Benchmark for CeRh2B2C (I4/mmm)

Band gap: expt.: 0 eV (a metal, no gap) | calculated: DFT-PBE 0.00 eV; DFT (LDA) 0.00 eV; DFT-r2SCAN 0.00 eV; DFT-PBEsol 0.00 eV; BEEF-vdW 0.00 eV
Lattice constant c: expt.: 10.176 Å | calculated: DFT-r2SCAN 10.17 Å
Lattice constant a: expt.: 3.843 Å (diffraction) | calculated: DFT-r2SCAN 3.837 Å
Volume: expt.: 12.52 Å³/atom (diffraction) | calculated: DFT-PBEsol 12.27 Å³/atom; DFT-PBE 12.6 Å³/atom; PET-OMat-S (machine-learned potential) 12.61 Å³/atom; DFT-r2SCAN 12.52 Å³/atom